According to r2SCAN ΔSCF on r2SCAN+rVV10 geometries, a surface O atom (bonded to 2 Si; 2.4 Å below the surface's top heavy atom; one of 7 alike) of α-quartz SiO2(0001) with 9.7 F per nm² (remark: its lab check passed, but had no case like this) has a core-level O 1s binding energy (from the vacuum level, calibrated to one measured line) of 539.33 eV, a core-level O 1s binding-energy shift (relative to the substrate's own line) of 0.33 eV, an initial-state part of the O 1s shift (relative to the substrate's own line) of 0.08 eV and a final-state (screening) part of the O 1s shift (relative to the substrate's own line) of 0.25 eV.

According to r2SCAN + Boltzmann transport with a constant relaxation time, HfSb in P213 (r2SCAN structure) (remark: this method missed its lab check on Hall coefficients for a constant mean free path; the mean Hall coefficient's sign depends on the scattering that is assumed) has an ordinary weak-field Hall coefficient at 295 K (negative if electron-like) of -0.521 ×10⁻¹⁰ m³/C.

At the PBEsol ΔSCF on r2SCAN+rVV10 geometries level, a Cl atom (in Cl3Hf; bonded to Hf; Cl-Hf 2.28 Å) of the adsorbed product of the step HfCl4 → HfCl3* + Cl* on bare InP(110) (coverage 0.68 per nm²) (remark: not checked against measurements; the product may have lower forms) shows a core-level Cl 2p3/2 binding-energy shift (relative to Cl bonded to Hf in gaseous HfCl4) of -1.49 eV.

At the optB86b-vdW level, a parallel bilayer of BN midway between Ab Bc and Ab Ca stacking (under a vertical pressure of 4 GPa, sites lettered from the bottom, anions in capitals) (remark: not checked against measurements; sensitive to the choice of valence shells) shows an energy (enthalpy) relative to Ab Bc stacking of 9.24 meV per unit cell and an interlayer spacing between the facing atomic planes of 3.055 Å.

At the B2GP-PLYP-D3(BJ)//ωB97X-D3(BJ) level, SbBr⁺ formation from gas-phase SbBr2 (e⁻ + SbBr2 → SbBr⁺ + Br + 2e⁻) (remark: not checked against measurements) shows a thermochemical threshold energy at 0 K of 10.83 eV.

At the B2GP-PLYP-D3(BJ)//ωB97X-D3(BJ) level, cleavage of the SnH2Br–Br bond in gas-phase SnH2Br2 (remark: not checked against measurements) shows a bond dissociation energy at 0 K of 3.31 eV.

At the rev-vdW-DF2 level, silicon-I shows a volume of 20.3 Å³/atom. Experiment gives it a volume of 20.02 Å³/atom (298 K, diffraction).

According to r2SCAN+rVV10//rev-vdW-DF2, solid Cu(C7H11N2)2 (C7H11N2 has SMILES CC([NH-])=CC1=NCCC1) (molecular crystal, space group P-1, 2 formula units per primitive cell) (remark: the same calculation in rev-vdW-DF2 missed its lab check on differences between like compounds; melting and decomposition are ignored) has a log10 of the vapor pressure in Pa (25 °C) of -7.3, a log10 of the vapor pressure in Pa (125 °C) of -0.9, a log10 of the vapor pressure in Pa (175 °C) of 1.2, a log10 of the vapor pressure in Pa (225 °C) of 2.9 and a sublimation temperature at a vapor pressure of 1 Torr of 474 K.

According to PBEsol, Pca2₁ ZrO2 with Mg on 3.12% and Ta on 6.25% of the cation sites (stress-free, one quasi-random Zr29Ta2MgO64 cell) has a mean static permittivity (at fixed strain) of 26.6, a static permittivity along the long axis a (at fixed strain) of 22.9, a static permittivity along b (at fixed strain) of 29.3 and a static permittivity along the polar axis c (at fixed strain) of 27.6.

At the PBE0-D3(BJ)//ωB97X-D3(BJ) level, the gas-phase dissociative electron attachment e⁻ + Se(OH)(OiPr) → Se(OH) + OiPr⁻ (remark: not checked against measurements) shows a thermochemical threshold energy at 0 K of 0.76 eV.

At the RPBE level, an Ir substitutional on Ni (Ir_Ni) in MnP-type nickel monosilicide (remark: not checked against measurements) shows a relaxation volume of 5.8 Å³, a slope of the formation energy with tensile biaxial strain in the (001) plane of -33 meV/% and a slope of the formation energy with tensile strain under uniaxial stress along [100] of -23 meV/%.

According to rev-vdW-DF2, Al(N(CH3)2)Cp adsorbed on Al-terminated θ-CuAl2(001) has a shortest bond from adsorbate Al to surface Al of 2.57 Å, a shortest bond from adsorbate N to surface Al of 2.02 Å, a Al-N bond length within the adsorbate of 1.98 Å, a C-N bond length within the adsorbate of 1.48 Å, a longest C-C bond length within the adsorbate of 1.46 Å and a Al-C bond length within the adsorbate of 2.08 Å.